First-principles data

As measured, Mg0.5Zn0.5O (alloy) has a band gap of 4.5 eV (film, metastable solid solution). Calculations on ordered Mg0.5Zn0.5O (space group Pmmm, No. 47) with PBEsol yield a theoretical largest gap near EF of 2.084 eV and a theoretical ε(lowest unoccupied) − ε(highest occupied) of 2.084 eV.
Calculations on the neutral V_Te defect (next to 4 Mg) in Mg2STe2Zn (space group P3m1, No. 156) (24-site supercell) with HSE06@PBE yield a theoretical largest gap near EF of 0.913 eV and a theoretical ε(lowest unoccupied) − ε(highest occupied) of 0.913 eV.
Experimentally, undoped C (diamond, Fd-3m) has a band gap of 5.5 eV (300 K). Calculations on the Si_C defect in diamond (C) (1 of 54 replaced) with GFN1-xTB (tight binding) yield a theoretical largest gap near EF of 5.696 eV and a theoretical ε(lowest unoccupied) − ε(highest occupied) of 5.696 eV.
As measured, undoped CSi (2H, P63mc) has a band gap of 3.2 eV. With PBE, we obtain for the Li_Si defect (next to 4 C) in CSi (space group Amm2, No. 38) (biaxially strained by +3% in the ordered crystal's own (001) plane, 1 out of 16) a theoretical largest gap near EF of 0.920 eV and a theoretical ε(lowest unoccupied) − ε(highest occupied) of 0.000 eV.
Experimentally, undoped BN (P-6m2) has an optical gap of 6.04 eV (deep-UV cryogenic micro-photoluminescence of the exciton). Calculations on the neutral V_B defect (site 1 of 2) in BN (space group P-6m2, No. 187) (48-site supercell) with rev-vdW-DF2 yield a theoretical largest gap near EF of 2.888 eV and a theoretical ε(lowest unoccupied) − ε(highest occupied) of 0.000 eV.
With PBE, we obtain for the Ge_Al defect in AlN3ScY (space group P3m1, No. 156) (1 of 4 replaced) a theoretical largest gap near EF of 0.265 eV and a theoretical ε(lowest unoccupied) − ε(highest occupied) of 0.000 eV.
Experimentally, undoped N4Si3 (amorphous) has a band gap of 5.0 eV (298 K). Calculations on the Sb_Si defect in beta-N4Si3 (1 of 12 replaced) with LDA yield a theoretical largest gap near EF of 1.775 eV and a theoretical ε(lowest unoccupied) − ε(highest occupied) of 0.000 eV.
Calculations on Mg2O7Zn5 (space group R3m, No. 160) with HSE06@PBE yield a theoretical largest gap near EF of 2.797 eV and a theoretical ε(lowest unoccupied) − ε(highest occupied) of 2.797 eV.
With HSE06, we obtain for the neutral V_Pb defect (site 3 of 3) in O9Pb3Ti2Zr (space group P4mm, No. 99) (30-site supercell) a theoretical largest gap near EF of 2.625 eV, a theoretical ε(lowest unoccupied) − ε(highest occupied) of 0.000 eV and a maximum atom-resolved spin moment of 0.000 Bohr magnetons.
Calculations on the neutral V_O defect (site 6 of 6) in O4SiTi (space group P2, No. 3) (36-site supercell) with HSE03 yield a theoretical largest gap near EF of 3.408 eV and a theoretical ε(lowest unoccupied) − ε(highest occupied) of 3.408 eV.
Calculations on the neutral Te_i defect in ordered WSe1.25Te0.75 (space group P3m1, No. 156) (36-site supercell) with B3LYP (remark: doubtful: the cells may differ in a second way, such as a distortion that only some of them made, so their differences needn't come from the stated change) yield a theoretical largest gap near EF of 0.782 eV and a theoretical ε(lowest unoccupied) − ε(highest occupied) of 0.782 eV.
In experiments on SSeSn (alloy, P-3m1), the band gap is 1.59 eV (nanostructure, diffuse reflectance). With PBE+D3(BJ), we obtain for SSeSn (space group P2_1/m, No. 11) a theoretical largest gap near EF of 0.616 eV and a theoretical ε(lowest unoccupied) − ε(highest occupied) of 0.616 eV.